Calculated properties

Within SevenNet-l3i5 (machine-learned potential), Mo2FeB2 (space group P4/mbm) (+2.4% biaxial strain in the (110) plane) is found to have an E_strain of 17.59 meV atom⁻¹ and an average in-plane stress (σ_xx + σ_yy)/2 (tensile > 0) of 10.73 GPa.
Within DD-r2SCANH, N (space group C2/c) (at 4 GPa) is found to have a theoretical direct band gap of 13.24 eV. When N2 (Pa-3) is measured, the optical gap is 8.5 eV (film, 6 K, VUV absorption).